Calculated properties

formula  symmetry  functional  remark  magnetic moment per atom [μB per atom]  lab value
LiMn₂ScO₄  Cmmm  r²SCAN+U  -  0.00  -
KIr2B2  I4/mmm  DFT-PBE  -  0.00  -
ordered SiSe₀.₅S₁.₅  F222  r²SCANh  -  0.00  -
NiPd  R3̄m  DFT-r2SCAN  -  0.58  -
Fe2MnSi  Fm-3m  DFT-r2SCAN  -  0.00  saturation moment per atom 0.625 μB (isothermal magnetization at 100 K)
PaOs₂IrB₂  Cmmm  DFT-PBEsol  -  0.00  -
Pa2IrSb4  P-4m2  DFT-PBE  -  0.00  -
galena (PbS)  Fm-3m  DFT-PBE  -  0.00  -
AgMoF₈  I4̄m2  r²SCAN+U  -  0.00  -
NaEuPO4  C2/m  DFT-r2SCAN  the magnetic order is undecided  1.00  -
BaPbBr4  Pmc21  r²SCAN+rVV10  -  0.00  -
ordered Na₀.₅Li₀.₅BF₄  P3̄m1  DFT-PBE  -  0.00  -
CaMnCoGe2  P4/mmm  DFT-PBE  -  0.00  -
platinum hydride (PtH)  F4̄3m  DFT-r2SCAN  -  0.00  -
TiCuSiH  P4/nmm  DFT-r2SCAN  -  0.00  -
KBa₂Nb₃O₁₀  I4̄m2  DFT-r2SCAN  -  0.00  -
PbCl2-type BaBrCl  Pnma  DFT-HSE06  -  0.00  -
SrOsH₈  Ccce  DFT-PBE  -  0.00  -
MnPd₃S₄  P4̄3n  DFT-r2SCAN  -  0.00  -
BaMgSn  P4/nmm  r²SCAN+rVV10  -  0.00  -
hexagonal lanthanum oxide  -  r²SCAN+U  -  0.00  -
ZrCu2Si2  I4/mmm  r²SCAN+rVV10  -  0.00  -
KBiTe₂  R3̄m  DFT-HSE06  -  0.00  -
arsine (AsH₃)  R3  rev-vdW-DF2  -  0.00  -